DFT results

- Sr2CoWO6 (space group I4/m): r2SCAN meta-GGA density 6.91 g/cm³
- ZnNi2V4B4 (space group Immm): r2SCAN meta-GGA magnetic moment 0.0 μB/atom
- Ga5Ag8Mg3 (space group Pm-3m): r2SCAN meta-GGA shear modulus 19 GPa, Young's modulus 52 GPa
- AlGaCoO4 (space group Imma): r²SCAN+U formation energy -2.4 eV/atom
- Rb3TlBr6 (space group R-3c): r²SCAN+rVV10 density 4.51 g/cm³, cohesive energy 2.79 eV/atom
- GdC4 (space group P2_1/c): r2SCAN meta-GGA lead of parallel spins over the best other order -23 meV per magnetic atom
- IrCsCl5 (space group P2/c): r²SCAN+rVV10 theoretical band gap 0.2 eV
- Mg4GeSi (space group P4/mmm): r2SCAN meta-GGA formation energy -0.3 eV/atom
- MnCuO2 (space group C2/c): r²SCAN+U largest atomic moment 3.40 μB, magnetisation 0.00 T, lead of parallel spins over the best other order -30.7 meV per magnetic atom [experimental value: MnCuO2 (triclinic low-temperature crednerite (C-1 setting), P-1): ordered moment = 3.03 μB (for Mn, 4 K, neutron powder diffraction)]
- BiF3 (space group R-3c): r²SCAN+rVV10 density 6.22 g/cm³, energy above competing phases 157 meV/atom, cohesive energy 3.79 eV/atom [experimental value: BiF3 (phase not stated): density = 8.3 g/cm³, cohesive energy = 3.47 eV per atom (heats of formation)]
- RaAl2Po2Te2 (space group Cccm): r²SCAN+rVV10 volume 38 Å³/atom
- ZrLuSb (space group I4/mmm): r2SCAN meta-GGA magnetic moment 0.0 μB/atom
- NO3I (space group P-1): r²SCAN+D4 volume 19 Å³/atom
- BiAuBa2 (space group Fm-3m), start: r²SCAN: G₀W₀@r²SCAN least direct gap by G0W0 from r2SCAN 1.34 eV, excess of the least direct gap over the band gap by G0W0 from r2SCAN 0.38 eV
- EuSeO3 (space group Ama2): r2SCAN meta-GGA volume 15 Å³/atom
- CdHg2Gd (space group Fm-3m): r2SCAN meta-GGA density 12.01 g/cm³, energy above competing phases -49 meV/atom, cohesive energy 1.93 eV/atom, states at Fermi level 0.38 per eV per atom
- CrGaS2 (space group R3m): r²SCAN+rVV10 density 4.21 g/cm³, energy above competing phases 176 meV/atom, cohesive energy 3.92 eV/atom, states at Fermi level 0.11 per eV per atom
- KSH (space group P2_1/m): a fit to the RPA's screening (on r²SCAN's bands) inverse range of the screening 1.22 Å⁻¹
- Ni8Ti (space group I4/mmm): r2SCAN meta-GGA density 8.75 g/cm³, energy above competing phases 31 meV/atom, cohesive energy 4.83 eV/atom, states at Fermi level 0.81 per eV per atom
- AlCu2Li5 (space group P-4m2), spin-restricted: DFT (PBE) volume 15 Å³/atom
- NaSbSe2 (space group C2/c): HSE06 hybrid DFT theoretical least direct gap 1.14 eV [experimental value: NaSbSe2 (Fm-3m): band gap = 1.3 eV (298 K, approximate)]
- Sc3Ti2GeSi4 (space group Cmcm): DFT (PBE) magnetic moment 0.0 μB/atom
- CuTiGe2 (space group P4/nmm): r²SCAN+rVV10 magnetic moment 0.0 μB/atom
- Ni3LiC (space group Pm-3m): DFT (PBE) volume 11 Å³/atom
- CrInF3 (space group I4/mcm): r²SCAN+U density 4.84 g/cm³, energy above competing phases 129 meV/atom
- ReCrF7 (space group I4mm): r²SCAN+U largest atomic moment 2.31 μB, magnetisation 0.00 T, lead of parallel spins over the best other order -95 meV per magnetic atom
- Al9O3N7 (space group R3m): r2SCAN meta-GGA density 3.39 g/cm³, energy above competing phases 76 meV/atom, cohesive energy 5.91 eV/atom [experimental value: Al9O3N7 (27R, R-3m): density = 3.306 g/cm³ (calculated from lattice parameters)]
- K2NaMnF6 (space group I4/m): r²SCAN+U energy above competing phases -27 meV/atom
- LiMn2VO6 (space group R3): r²SCAN+U magnetic moment 0.8 μB/atom
- Bi2NdLi3 (space group P-3m1): the free ion's multiplets free f ion's effective moment at 300 K 3.7 μB
- W2TeSeS2 (space group Pm): r²SCAN+D4 formation energy -0.6 eV/atom
- IrI3 (space group C2/m): r²SCAN+D4 formation energy -0.2 eV/atom